First-principles data

Formula	Symmetry	Functional	Remark	Result	observed
CoSn₂Br₆	C2/c	r2SCAN+U+rVV10	-	mean Bader basin volume (Co) 14.4 Å³; mean Bader basin volume (Sn) 24.8 Å³; mean Bader basin volume (Br) 38.3 Å³	-
La₃Pd₃Te₄	I4̄3d	r2SCAN+rVV10	metallic, and in good metals electrons carry most of the heat	bulk over shear modulus 2.76; longitudinal sound speed 3.86 km/s; transverse sound speed 1.91 km/s; mean sound speed 2.14 km/s; Debye temperature 217 K; minimum lattice thermal conductivity 0.50 W/(m K)	-
Pr5Co2B6	R-3m	DFT (r2SCAN)	-	energy of formation -0.4 eV per atom	-
KLaZnS₃	Pnma	DFT (r2SCAN)	-	distance to the next valence band 0.00 eV	-
PbTiF₅	C2/c	r2SCAN+U	-	energy above hull 9 meV/atom; density 4.90 g/cm³; formation energy with spin-orbit coupling -3.149 eV/atom	-
potassium metathioborate	R3̄c	DFT (r2SCAN)	-	field gradient Vzz (K) -0.36 ×10²¹ V/m²; field gradient's asymmetry (K) 0.70; quadrupole coupling size (K) 0.531 MHz; highest NQR line (K) 0.287 MHz; field gradient Vzz (B) 2.36 ×10²¹ V/m²; field gradient's asymmetry (B) 0.41	-
TiNi₄Al₅	P4/mmm	DFT (r2SCAN)	-	bulk modulus 161 GPa	-
CuZrNS	R-3m	DFT (r2SCAN)	-	energy of formation -1.3 eV per atom	-
magnesium selenide	P4₂/mnm	hybrid DFT (HSE06)	-	calculated band gap 3.6 eV	MgSe (zinc blende, F-43m): band gap 4.05 eV (300 K)
La₂Ir₄Ga₃Ge	P4̄m2	DFT (r2SCAN)	-	states at Fermi level with spin-orbit coupling 0.52 per eV per atom	-
Ti₂V₄Ga₃C₃	C2/c	DFT (r2SCAN)	-	volume 12 Å³ per atom	-
MnPt3	P63/mmc	DFT (r2SCAN)	-	volume 15 Å³ per atom	MnPt3 (Pm-3m): volume 14.83 Å³/atom (diffraction)